Calculated properties

crystal	space group	theory	cell volume per atom [Å^3/atom]	lab value
WCo4Rh4	Cm	r²SCAN	12.9	-
CeScSi	I4/mmm	GGA-PBEsol	22.6	volume 24.26 Å³/atom (diffraction)
AgHg2AlTe4	I-42m	PET-MAD-S 1.6+D3(BJ) (machine-learned potential)	32.5	-
LaBiPbSnO6	R3	GGA-PBEsol	15.6	-
Co2HfSiGe	Cmcm	HSE	13.5	-
WTiSi2C4	P3m1	r²SCAN	11.7	-
silver gallium telluride	P2_1/c	GGA-PBEsol	28.8	AgGaTe2 (I-42d): volume 29.51 Å³/atom (diffraction)
KAg3ZrSe3S	R3m	LAK	30.9	-